Calculated properties

Formula; Space group; Method; Remark; Result; expt.
ordered Cs₀.₅Rb₀.₅Br₀.₅I₀.₅; I4/mmm; revPBE; -; "hole effective mass (harmonic mean over directions) 1.546 m₀; alloy formation enthalpy from the P4/mmm parent compounds Cs₂BrI and Rb₂BrI 5.147 meV atom⁻¹"; -
Cd₃MgZn₂Te₆; P31m; GGA-PBEsol; -; "hole effective mass (harmonic mean over directions) 0.235 m₀; Voigt–Reuss–Hill shear modulus 15.52 GPa; Hill Young's modulus E_H 41.49 GPa; maximum phonon frequency at Γ (simulation cell) 232.0 cm⁻¹; alloy formation enthalpy from the P3m1 parent compounds CdZnTe₂ and CdMgTe₂ -1.292 meV atom⁻¹; ν_VRH 0.337"; -
InGa₃Al₂As₆; Pm; revPBE+D3(BJ); -; hole effective mass (harmonic mean over directions) 0.118 m₀; -
ordered Al₀.₆₂₅Ga₀.₃₇₅P₀.₁₂₅As₀.₈₇₅; Cm; GGA-PBE; -; "hole effective mass (harmonic mean over directions) 0.181 m₀; alloy formation enthalpy from the Cm parent compounds Ga₈PAs₇ and Al₈PAs₇ 4.054 meV atom⁻¹"; -
Re₃Te₂Se₂Br; P-1; GGA-PBE; -; hole effective mass (harmonic mean over directions) 0.511 m₀; -
WS2; P63/mmc; PBE+D3(BJ); -; hole effective mass (harmonic mean over directions) 0.634 m₀; WS2 (single layer, P63/mmc): hole mass 0.4 m_e (monolayer, film, 110 K, ARPES)
ordered Mg₀.₅Cd₀.₅ZnSnO₄; C2/m; PBEsol+U; doubtful; hole effective mass (harmonic mean over directions) 1.391 m₀; -
Sb₂SSeTe; R3m; r2SCAN+rVV10; -; hole effective mass (harmonic mean over directions) 0.187 m₀; -